Simulation summary

zinc-blende InAs (space group F-43m) (+2% uniaxial strain along [001]) was studied in r2SCAN meta-GGA, where its calculated band gap equals 0.0 eV. Experiment gives unstrained InAs (zincblende, F-43m) a band gap of 0.35 eV (300 K). AsGaInP (space group P3m1) was studied in DFT-LDA, where its calculated band gap equals 0.2 eV. CoCuNi2 (space group R3m) was studied in MACE-MPA-0 (machine-learned potential), where its E_f equals 0.0 eV atom⁻¹. Al2O3 (space group Fdd2) was studied in PET-OMAD-S (machine-learned potential), where its bulk modulus B0 equals 209 GPa. In experiments on Al2O3 (phase not stated), the bulk modulus is 252.5 GPa (isothermal). Within DFT (PBE), an isolated sheet of S2Se2SnZr (-3% biaxial strain in its plane) is found to have a calculated band gap of 0.0 eV. benitoite-type BaO9Si3Ti (+1% biaxial strain in the (10-10) plane) was studied in PET-OMat-S (machine-learned potential), where its V/N equals 14 Å3/atom. When unstrained BaO9Si3Ti (P-6c2) is measured, the volume is 13.31 Å³/atom (diffraction). CdHgTe3Zn (space group Imm2) was studied in DFT (PBEsol), where its E_f equals -0.3 eV atom⁻¹. PtPbSeTe (space group P4/mmm) was studied in optB88-vdW, where its mean density of states in a window of roughly ±0.2 eV centred on EF equals 0.469 states/eV per atom and its ⟨vF⟩ equals 8.709 10⁵ m/s. Within DFT (PBEsol), Ni2OS (space group P4/mmm) (remark: doubtful) is found to have a V/N of 11 Å3/atom. Within DFT (PBEsol), VRe3 (space group Cmmm) is found to have a mean density of states in a window of roughly ±0.2 eV centred on EF of 0.915 states/eV per atom and a ⟨vF⟩ of 5.272 10⁵ m/s. In2N3Y (space group Immm) (-0.8% biaxial strain in the (001) plane) was studied in HSE06@PBE, where its calculated band gap equals 1.2 eV. Within MACE-MPA-0 (machine-learned potential), alpha-NaFeO2-type potassium bismuth sulfide (remark: without LO-TO splitting) is found to have a highest Γ-point phonon frequency of 237 cm⁻¹. PtSb3Sc5 (space group P63/mcm) was studied in MACE-MPA-0 (machine-learned potential), where its bulk modulus B0 equals 73 GPa. Al2InSb3 (space group P1) (+3% uniaxial strain along [001]) was studied in PET-OMAD-S (machine-learned potential), where its V/N equals 31 Å3/atom. In2SSe (space group R3m) was studied in DFT-LDA, where its calculated direct gap Eg,dir equals 0.279 eV. Within vdW-DF-cx, titania-II (+1.5% biaxial strain in the (010) plane) is found to have a harmonic mean of the directional hole effective masses of 1.927 m_0, a strain energy per atom of 5.210 meV per atom and a direction-averaged in-plane stress σip (positive for tension) of 5.462 GPa. Experiment gives unstrained TiO2 (anatase, I41/amd) a hole mass of 0.8 m_e. rock salt tin monoselenide (space group Fm-3m) was studied in PET-OMAD-S (machine-learned potential), where its isotropic aggregate VP equals 3.731 km/s, its polycrystalline transverse sound velocity equals 1.900 km/s and its Debye temperature from elastic wave velocities equals 213.2 K. As measured, SnSe (Pnma) has a longitudinal speed of sound of 2730 m/s, or 2.73 km/s (ultrasonic pulse echo) and a transverse speed of sound of 1250 m/s (ultrasonic pulse echo). As measured, SnSe (phase not stated) has a Debye temperature of 210 K (80 K). FeNbSe4 (space group Cm) (+1% biaxial strain in the (100) plane, other dimensions held) was studied in r2SCAN meta-GGA, where its calculated band gap equals 0.0 eV. Within rigid-ion Morse (force field), cubic BaZrO3 (space group Pm-3m) (+2.4% uniaxial strain along [111]) is found to have a V/N of 15 Å3/atom. Experimentally, unstrained BaZrO3 (Pm-3m) has a volume of 14.73 Å³/atom (diffraction). Within DFT (PBEsol), F4K2OTe (space group Cmcm) (at 20 GPa) is found to have a V/N of 12 Å3/atom. Experimentally, F4K2OTe (Cmcm) at ambient pressure has a volume of 17.95 Å³/atom (diffraction). Within r2SCAN meta-GGA, TiWC2 (space group P4/mmm) is found to have an E_f of -0.5 eV atom⁻¹. C2HfSi (space group R3m) was studied in SevenNet-l3i5+D3(BJ) (machine-learned potential), where its bulk modulus B0 equals 163 GPa. Ge5Si3 (space group Cm) (+3% biaxial strain in the (001) plane, other dimensions held) was studied in r2SCAN meta-GGA, where its average nearest-neighbour interatomic distance equals 2.433 angstrom, its d_min(Si–first shell) equals 2.421 angstrom and its maximum first-shell bond length around silicon equals 2.466 angstrom. Within PBE+SOC, Ni2SSe (space group P-6m2) (at 4.5 GPa) is found to have a mean density of states in a window of roughly ±0.2 eV centred on EF of 0.600 states/eV per atom and a ⟨vF⟩ of 3.825 10⁵ m/s.